First-principles data

Within r²SCAN+rVV10, MgCd3S4 (space group P-43m) is found to have a static dielectric constant of 8.1.

O3-NaScO2 (space group R-3m) was studied in r²SCAN, where its static dielectric constant equals 14.6.

Within r²SCAN0, ZnAl2O4 (space group R-3) is found to have a static dielectric constant of 5.8. Experimentally, ZnAl2O4 (Fd-3m) has a static permittivity of 8.6 (microwave dielectric measurement).

Within r²SCAN, with HSE06's ε∞, Zr15VO32 (space group P1) is found to have a static dielectric constant of 19.9.